First-principles data

Within PBE, As substituting for Te (site 3 of 6) in a sheet of Bi3SbTe6 (1 in 12) is found to have a work function of 5.15 eV.

Within PBEsol, a (100)-oriented LaCo2B2 surface (No. 139) (film thickness 5.3 Å) is found to have a work function of 3.80 eV.

a (10-10)-oriented Nb2C surface (No. 164) (film thickness 8.1 Å) was studied in PBEsol, where its work function equals 3.38 eV.

Within r2SCAN+rVV10, an atomically thin sheet of TaS2 (No. 166) (4 ML) is found to have a work function of 5.13 eV. Experimentally, TaS2 (P63/mmc) has a work function of 5.6 eV.